SrMn2Sb2 (P-3m1): theory against experiment

### Debye temperature
| source | value | notes |
|---|---|---|
| r2SCAN+rVV10 | 249 K | calculated |
| lab | 242.5 K | trigonal CaAl2Si2-type, calorimetric, heat capacity |
| lab | 242 K | neglecting any spin-wave contribution, from the low-temperature heat capacity, on a single crystal |

### Lattice constant c
| source | value | notes |
|---|---|---|
| DFT (r2SCAN) | 7.754 Å | calculated |
| lab | 7.753 Å | trigonal CaAl2Si2-type, 300 K, hexagonal setting, powder XRD |
| lab | 7.73 Å | single crystal, 120 K, single-crystal XRD |

### Lattice constant a
| source | value | notes |
|---|---|---|
| DFT (r2SCAN) | 4.587 Å | calculated |
| lab | 4.58 Å | single crystal, 120 K, single-crystal XRD |
| lab | 4.589 Å | trigonal CaAl2Si2-type, 300 K, hexagonal setting, powder XRD |